DFT results

Compound; Symmetry; System; Theory; Remark; Result; measured
Ba2ZrTiO6; P4/mmm; -1% uniaxial strain along [001]; r2SCAN; -; volume 13.7 Å³ per atom; -
VWO5 (vanadium tungsten oxide); I4mm; at 4.5 GPa; PBEsol; -; volume 16.0 Å³ per atom; -
WTiC2; Pmm2; -; LDA; -; "density of states within about 0.2 eV of the Fermi level 0.840 states/eV per atom; mean Fermi velocity 2.669 10⁵ m/s"; -
ZrTa7Si8 (zirconium tantalum silicide); Pmmm; -; PBEsol; -; density of states within about 0.4 eV of the Fermi level 0.412 states/eV per atom; -
Cs3Ni2F9 (cesium nickel fluoride); P63/mmc; -; r2SCAN; -; largest spin moment on one atom 1.010 μB; -
C15 Al2Sc; -; -; PBEsol; -; volume 17.8 Å³ per atom; -
MoTa3O8 (molybdenum tantalum oxide); Cm; at 6 GPa; LDA; -; volume 12.5 Å³ per atom; -
2H-CuAlO2; P63/mmc; -; SevenNet-l3i5 (machine-learned potential); -; lowest optical phonon at the zone centre (negative if imaginary) 71.12 cm⁻¹; -
MoS2Se2Sn; P3m1; -; r2SCAN+rVV10; -; density of states within about 0.2 eV of the Fermi level 0.203 states/eV per atom; -
rhombohedral barium titanate; -; +1.5% biaxial strain in the (0001) plane; PBE; -; volume 14.1 Å³ per atom; unstrained BaTiO3 (R3m): volume = 12.85 Å³/atom (diffraction)
ordered In0.5Al0.5P0.5As0.5; Pmm2; +1.5% biaxial strain in the (001) plane; PBEsol; -; "energy relative to the unstrained cell 3.119 meV/atom; mean in-plane stress, positive in tension 1.388 GPa"; -
Li2NiAlO4 (lithium nickel aluminum oxide); C2/m; +1.5% biaxial strain in the (001) plane, other dimensions held; SevenNet-l3i5 (machine-learned potential); -; "energy relative to the unstrained cell 3.110 meV/atom; mean in-plane stress, positive in tension 3.844 GPa"; -
GeSi2O6; C222; -; HSE06; -; calculated smallest direct gap 6.591 eV; -
Cu2FeSnS4; Fmm2; +1% uniaxial strain along [100]; PBEsol; -; volume 19.1 Å³ per atom; unstrained Cu2FeSnS4 (P-42m): volume = 19.84 Å³/atom (diffraction)
delta-WN; P-6m2; -; PBEsol; -; lowest optical phonon at the zone centre (negative if imaginary) 473.0 cm⁻¹; -
AlC2Hf3 MAX phase; P63/mmc; -; WC; -; density of states within about 0.4 eV of the Fermi level 0.253 states/eV per atom; -
intermetallic Ca3Mg2Ni13; R-3m; -; PBE; -; volume 14.0 Å³ per atom; -
NbPSe4; Cmmm; -; RPBE; -; density of states at the Fermi level 0.379 states/eV per atom; -
GeSb2Se4; -; 2D form; rVV10; doubtful: the gap is so narrow that the bands may be crossed or inverted; calculated band gap 0.07 eV; -
intermetallic LiCo4Au2Cd; Pmmm; -; PBE; -; "density of states within about 0.2 eV of the Fermi level 0.971 states/eV per atom; spin polarisation near the Fermi level -69.90 %; largest spin moment on one atom 1.725 μB"; -
Li2AuSb (lithium gold antimonide); F-43m; +0.8% uniaxial strain along [111]; r2SCAN; -; "lattice constant a 6.555 Å; density 7.843 g/cm³; mean distance to the nearest neighbour 2.831 Å; shortest distance from Au to its first shell of neighbours 2.829 Å; longest distance from Au to its first shell of neighbours 2.868 Å; mean transverse strain -0.147 %"; unstrained Li2AuSb (fcc, 16 atoms per cell, F-43m): a = 6.442 Å (X-ray diffraction)
wurtzite ZnO; P63mc; -; Tersoff (force field); -; volume 11.8 Å³ per atom; volume = 11.90 Å³/atom (293 K, diffraction)
intermetallic Ti2VPt; Fm-3m; -; r2SCAN; without LO-TO splitting; highest zone-center phonon frequency 249 cm⁻¹; -
chalcopyrite cadmium germanium arsenide; -; -0.75% biaxial strain in the (001) plane; SCAN; -; "energy relative to the unstrained cell 0.862 meV/atom; mean in-plane stress, positive in tension -0.620 GPa"; -
Cs2PbSnBr6 (cesium lead tin bromide); P4/mmm; -; PBE0; -; calculated band gap 2.46 eV; -
TaNbSe5 (tantalum niobium selenide); Pm; -; PBE; -; volume 28.7 Å³ per atom; -
Ba2MnFeO6 (barium manganese iron oxide); P4/mmm; -0.8% uniaxial strain along [100]; PET-OMat-S (machine-learned potential); -; "energy relative to the unstrained cell 0.420 meV/atom; uniaxial stress, positive in tension -1.272 GPa"; -
MgSn3Cd2O6 (magnesium tin cadmium oxide); P4mm; at 1.5 GPa; PBE+D3(BJ); -; change in volume -4.286 %; -
InBN2; P3m1; -; LDA; -; "density 6.288 g/cm³; mean distance to the nearest neighbour 1.691 Å; lattice constant a 3.013 Å; lattice constant c 5.160 Å; mean distance from the B site to its 4 nearest neighbours 1.725 Å"; -
CHf2N2V; I4mm; -; MACE-MPA-0 (machine-learned potential); not the ground state; formation energy -1.27 eV per atom; -
rock-salt ScN; Fm-3m; +3% biaxial strain in the (001) plane; PBE; without LO-TO splitting; highest zone-center phonon frequency 336 cm⁻¹; ScN (Fm-3m): highest zone-centre phonon = 340.7 cm⁻¹ (film, spectroscopic ellipsometry)
indium monoselenide (InSe); -; 2D form, +3% biaxial strain in its plane; LDA; without LO-TO splitting; highest zone-center phonon frequency 221 cm⁻¹; -